First-principles data

Formula; Symmetry; Case; Functional; Calculated smallest direct gap [eV]; measured
Li2TeBr6; R-3; -; TM; 2.642; -
tin niobate (SnNb2O6); C2/c; uniaxially strained by -2.4% along [100]; DFT (PBEsol); 1.743; -
Zn4S2SeTe; P3m1; uniaxially strained by -2% along [0001]; rev-vdW-DF2; 0.268; -
titanium trisulfide (TiS3); P21/m; [010], [001] shear strain component = +3%; r2SCAN+D3(BJ); 0.540; unstrained TiS3 (P21/m): band gap = 1.07 eV (optical absorption)